CdHgZn₂Se₄ in P3m1, no. 156 by PET-OMAD-S (machine-learned potential) → volume 25 Å3/atom
VZn₂Al in P4/mmm, no. 123 by DFT-LDA → θD from the mean sound velocity 526.6 K
GeSiS₂Se₂ in C2, no. 5, ordered C2 structure with 50% unlike-atom pairs by r2SCAN meta-GGA → energy relative to the C2 ordering with 67% unlike pairs 2.110 meV per atom
beta-quartz silica, (0001) plane strained biaxially by +2% by BKS (force field) → volume 14 Å3/atom [observed: unstrained SiO2 (P6222): volume 13.23 Å³/atom (diffraction)]
NbW₂GeSi₅ in Cm, no. 8 by GGA-PBEsol → computed band gap 0.0 eV
niobium arsenide (NbAs) in I4₁md, no. 109, (001) biaxial strain, ε∥ = +2.4%, ε⊥ = 0 by CHGNet 0.3.0 (machine-learned potential) (remark: without LO-TO splitting) → top zone-centre optical mode 143 cm⁻¹ [observed: NbAs (I41md): highest zone-centre phonon 268 cm⁻¹ (at room temperature, by Raman spectroscopy, on a single crystal)]
Be₅ZnO₆ in Cm, no. 8, (001) plane strained biaxially by -1% by GGA-PBE → largest Be–ligand distance in the first coordination shell 1.718 Å, out-of-plane strain normal to (001) 0.508 %
HgZnSeTe in R3m, no. 160 by vdW-DF-cx → lowest ω_opt(Γ) (< 0 if imaginary) 22.46 cm⁻¹
Li₃Ga in Fm3̄m, no. 225 by MACE-MPA-0 (machine-learned potential) (remark: without LO-TO splitting) → top zone-centre optical mode 364 cm⁻¹
tetragonal strontium carbide in I4/mmm, no. 139, uniaxial ε_[001] = +3%, ε⊥ = 0 by GGA-PBEsol → total energy per atom referenced to zero strain 8.345 meV per atom, σ_uniaxial (tensile > 0) 4.707 GPa
Nb₄AsP₃ in Fdd2, no. 43 by PET-OMAD-S (machine-learned potential) → GH 89.16 GPa, E_Hill 228.1 GPa, maximum zone-centre phonon frequency ω_max of the modelled cell 382.4 cm⁻¹, energy per atom referenced to the Pmm2 atomic arrangement 4.815 meV per atom
FeCo5Pt6 in Cmmm, -1.5% biaxial strain in the (001) plane by MACE-MPA-0 (machine-learned potential) → volume 13 Å3/atom
Cd₃B₂Ge₃C₂ in P6̄m2, no. 187, pressurized to 3 GPa by r2SCAN meta-GGA → volume 15 Å3/atom
AlCu₂InO₄ in P3̄m1, no. 164 by GGA-PBEsol → computed min. direct gap 1.203 eV
C15 LaNi₂ in Fd3̄m, no. 227, (001) plane strained biaxially by -1.5% by GGA-PBE → density 8.581 g/cm3, mean distance to the closest neighbouring atom 2.720 Å, minimum first-shell coordination distance d_min of Ni 2.569 Å, largest Ni–ligand distance in the first coordination shell 2.614 Å, out-of-plane strain normal to (001) 1.922 %
Mn₂CoPd in P4/mmm, no. 123, -2% axial strain in the [001] direction by DFT-LDA → magnetic moment per atom 2.2 μ_B/atom